## CuAgRb2Cl6 [I4/mmm]
r²SCAN+rVV10 results
average volume per atom: 24.4 A^3/atom

## Ca2Pt2Ag [C2/c]
DFT-r2SCAN results
average volume per atom: 21.5 A^3/atom

## LiCrN2 [Pna21]
DFT-r2SCAN results
average volume per atom: 10.9 A^3/atom

## C10H5ClF2N2OS [P-1]
r²SCAN+rVV10 results
average volume per atom: 11.4 A^3/atom
measured: volume = 12.41 Å³/atom (296 K, diffraction)